gamma AlTi by SCAN => volume per atom 16 Å3/atom
beryllium lithium bromide BeLi2Br4 in I-42m, #121 by PET-OMAD-S (machine-learned potential) => volume per atom 26 Å3/atom
O5SiSr3 in I4/mcm, #140 by rigid-ion Morse (force field) => volume per atom 15 Å3/atom; vs expt.: O5SiSr3 (P4/ncc): volume 14.45 Å³/atom (diffraction)
ordered PbGe0.5Si0.5Se4 in C2/m, #12 by r²SCAN+rVV10 => volume per atom 25 Å3/atom
zirconium niobium arsenide ZrNbAs in I4/mmm, #139, -0.8% biaxial strain in the (001) plane by HISS => volume per atom 18 Å3/atom
intermetallic MnAl in Pm-3m, #221, +1.6% biaxial strain in the (110) plane by optPBE-vdW => volume per atom 13 Å3/atom
hcp Ba in P63/mmc, started as hcp by DFT-PBEsol => volume per atom 58 Å3/atom; vs expt.: Ba (Im-3m): volume 63.44 Å³/atom (300 K, diffraction)
intermetallic Rh2Ni3 in I4/mmm, #139 by SOGGA => volume per atom 12 Å3/atom